DFT results

crystal; space group; case; observed; theory; volume [Å³ per atom]
AgGaSiO4; I212121; external pressure of 3 GPa; -; PET-MAD-S 1.6 (machine-learned potential); 11.8
ZnIn2SnO6; P-6m2; external pressure of 4.5 GPa; -; PET-OMAD-S (machine-learned potential); 12.3
SnSi6Ge7; C2; +0.5% biaxial strain in the (100) plane; -; PET-OMAD-S (machine-learned potential); 22.2
Sr2ZrTiO6; Amm2; relaxed from orthorhombic Amm2; -; AM05+U; 13.3
Ni3Fe; I4/mmm; ε_biax = -1.2% in the (001) plane; unstrained Ni3Fe (Pm-3m): volume 11.14 Å³/atom (diffraction); PBEsol; 10.5
HfNbV2S8; P2/m; -; -; LDA; 17.4
Hf3SiO8; Immm; -; -; r2SCAN; 11.2
NiCu; P-6m2; -; -; PBEsol; 10.8